{"compound": "Ti2MoVSi4", "space_group": "Pmm2", "system": "(010) in-plane biaxial strain of +1.5%", "method": "PBE", "volume [Å³/atom]": 14.8}
{"compound": "MnBi2Se4", "system": "two-dimensional crystal", "method": "HSE06", "ionization potential [eV]": 5.88}
{"compound": "Ru3Co", "space_group": "Imm2", "system": "-1.5% [010] uniaxial strain", "method": "PBE+rVV10L", "density of states within about 0.2 eV of the Fermi level [states/eV per atom]": 1.038, "mean Fermi velocity [10⁵ m/s]": 3.920, "spin polarisation near the Fermi level [%]": 2.99, "largest spin moment on one atom [μB]": 0.654, "energy relative to the unstrained cell [meV/atom]": 4.689, "uniaxial stress, positive in tension [GPa]": -7.671}
{"compound": "SrCaBi", "space_group": "I4/mmm", "method": "PBEsol", "volume [Å³/atom]": 34.9}
{"compound": "L12 MnPt3", "system": "pressure: 6 GPa", "method": "PBEsol", "magnetic moment [μB/atom]": 1.04, "experiment": "MnPt3 (Cu3Au type, Pm-3m) at ambient pressure: saturation moment per atom 1.01 μB (0 K, ordered state)"}
{"compound": "Ta2NbN3", "space_group": "P-62m", "system": "+3% [0001] uniaxial strain", "method": "PBEsol", "mean transverse strain [%]": -0.629}
{"compound": "LiZrTa", "space_group": "P63/mmc", "method": "PBE", "density of states within about 0.2 eV of the Fermi level [states/eV per atom]": 1.455}
{"compound": "YIn4N5", "space_group": "I4/mmm", "method": "r2SCAN", "volume [Å³/atom]": 13.1}
{"compound": "antimony triselenide (Sb2Se3)", "space_group": "Pnma", "system": "+1.5% uniaxial deformation along [010], cell otherwise fixed", "method": "LDA", "hole mass (harmonic mean over directions) [m_e]": 0.376}
{"compound": "RbCuTaN2", "space_group": "P-4m2", "system": "using the RbCuVN2 cell parameters", "method": "PBE", "mean distance to the nearest neighbour [Å]": 2.211, "mean distance from the Ta site to its 4 nearest neighbours [Å]": 2.048}
{"compound": "zinc-blende SiGe", "space_group": "F-43m", "method": "PBE", "volume [Å³/atom]": 22.1}
{"compound": "wurtzite aluminum antimonide", "space_group": "P63mc", "system": "(0001) in-plane biaxial strain of +2.4%", "method": "PBE+D4", "energy relative to the unstrained cell [meV/atom]": 12.27, "mean in-plane stress, positive in tension [GPa]": 2.702}
{"compound": "Ta2TiVC4", "space_group": "P2/m", "system": "+1% biaxial strain in the (010) plane", "method": "PBEsol", "density of states within about 0.2 eV of the Fermi level [states/eV per atom]": 0.397, "energy relative to the unstrained cell [meV/atom]": 3.920, "mean in-plane stress, positive in tension [GPa]": 6.544}
{"compound": "PbCd5Se6", "space_group": "P3m1", "system": "(0001) in-plane biaxial strain of +2.4%", "method": "HSE06@PBE", "calculated smallest direct gap [eV]": 1.550}
{"compound": "AuYTe2", "space_group": "R3m", "method": "PBE", "remark": "doubtful", "lattice constant c [Å]": 24.31}
{"compound": "Ca3La3Sn2", "space_group": "Pmmm", "system": "-1.5% biaxial strain in the (001) plane", "method": "PBEsol", "density of states within about 0.2 eV of the Fermi level [states/eV per atom]": 0.995, "energy relative to the unstrained cell [meV/atom]": 4.172, "mean in-plane stress, positive in tension [GPa]": -1.374}
{"compound": "CdZn4SSe4", "space_group": "Imm2", "method": "HSEsol", "calculated smallest direct gap [eV]": 2.165}
{"compound": "Ca2PCl", "space_group": "P3m1", "method": "GLLB-SC", "remark": "doubtful", "hole mass (harmonic mean over directions) [m_e]": 1.232}
{"compound": "cesium hexafluorozirconate (Cs2ZrF6)", "space_group": "P-3m1", "method": "PET-MAD-S 1.6 (machine-learned potential)", "volume [Å³/atom]": 19.5, "experiment": "volume 19.81 Å³/atom (diffraction)"}
{"compound": "TaZrCN", "space_group": "R3m", "method": "PBE", "calculated band gap [eV]": 0.00}
{"compound": "corundum-type Mg4Ta2O9", "system": "(11-20) in-plane biaxial strain of +1.2%", "method": "MACE-MPA-0 (machine-learned potential)", "energy relative to the unstrained cell [meV/atom]": 2.804, "mean in-plane stress, positive in tension [GPa]": 3.295}
{"compound": "24R-silicon carbide", "space_group": "R3m", "system": "pressure: 1.5 GPa", "method": "non-SCC DFTB (tight binding)", "volume [Å³/atom]": 10.5, "experiment": "SiC (24-layer polytype, R3m) at ambient pressure: volume 10.37 Å³/atom (diffraction)"}
{"compound": "Ba3HfZr2O9", "space_group": "Cmmm", "system": "(001) in-plane biaxial strain of -3%", "method": "PBEsol", "energy relative to the unstrained cell [meV/atom]": 34.50, "mean in-plane stress, positive in tension [GPa]": -13.21}
{"compound": "Li2FeBO4", "space_group": "Pc", "method": "PBE+U", "formation energy [eV/atom]": -2.33}
{"compound": "TlScF4", "space_group": "P4/mmm", "system": "+3% uniaxial deformation along [001], cell otherwise fixed", "method": "PBEsol", "lowest optical phonon at the zone centre (negative if imaginary) [cm⁻¹]": -66.00, "mean electronic relative permittivity": 2.737, "long-wavelength refractive index (mean over directions)": 1.655, "birefringence (extraordinary less ordinary index)": -0.025}
{"compound": "TlVC2", "space_group": "R3m", "method": "r2SCAN", "remark": "doubtful: it includes the strain energy of another functional's geometry", "formation energy [eV/atom]": 0.84}
{"compound": "zinc-blende cadmium sulphide", "system": "(110) in-plane biaxial strain of +1.5%", "method": "PBEsol", "density [g/cm³]": 4.765, "mean distance to the nearest neighbour [Å]": 2.536, "shortest distance from Cd to its first shell of neighbours [Å]": 2.536, "longest distance from Cd to its first shell of neighbours [Å]": 2.542, "strain normal to the (110) plane [%]": -1.498, "experiment": "unstrained CdS (cubic, F-43m): density 4.82 g/cm³"}
{"compound": "CdV2SnO6", "space_group": "R3", "method": "PBEsol", "volume [Å³/atom]": 12.1}
{"compound": "FeMn2Pt", "space_group": "Pmmm", "method": "r2SCAN", "remark": "not the ground state; doubtful: it includes the strain energy of another functional's geometry", "formation energy [eV/atom]": 0.15}
{"compound": "NiSn4", "space_group": "Ccce", "method": "PET-OMat-S (machine-learned potential)", "volume [Å³/atom]": 23.4}
{"compound": "Ti3MoS8", "space_group": "P-6m2", "system": "+2.4% [11-20] uniaxial strain", "method": "GFN1-xTB (tight binding)", "remark": "doubtful: the cells may be in different spin or electronic states, so their differences needn't come from the stated change", "volume [Å³/atom]": 17.5}
{"compound": "2H-NbS2", "space_group": "P63/mmc", "method": "rVV10", "density of states within about 0.2 eV of the Fermi level [states/eV per atom]": 0.961, "shear modulus (Hill average) [GPa]": 20.47, "Young's modulus (Hill average) [GPa]": 54.22, "elastic constant C11 [GPa]": 163.6, "elastic constant C12 [GPa]": 63.42, "elastic constant C13 [GPa]": 12.81}